r2SCAN+rVV10 run on tetraindium tritelluride (Pnnm) finished: mean atomic volume = 32.3 A^3/atom [expt.: volume 31.62 Å³/atom (diffraction)]
HSEsol run on In₂₀Bi₁₁SbSe₄₈ (F222), spin-unpolarized finished: mean atomic volume = 27.7 A^3/atom
r2SCAN run on Cu₄CsS₃ (P4/mmm) finished: mean atomic volume = 18.9 A^3/atom
r2SCAN+U run on W₈HfLu₇O₃₂ (P1) finished: mean atomic volume = 11.7 A^3/atom
r2SCAN+rVV10 run on Bi2Se3 (C2/m) finished: mean atomic volume = 28.8 A^3/atom [expt.: Bi2Se3 (R-3m): volume 28.38 Å³/atom (diffraction)]
HSE06 run on ZnGaAlO4 (Imma) finished: mean atomic volume = 9.9 A^3/atom
r2SCAN run on In₄Co (P4/mmm), spin-unpolarized finished: mean atomic volume = 22.8 A^3/atom
r2SCAN+rVV10 run on Ag18Bi5PtSe18 (P1) finished: mean atomic volume = 23.2 A^3/atom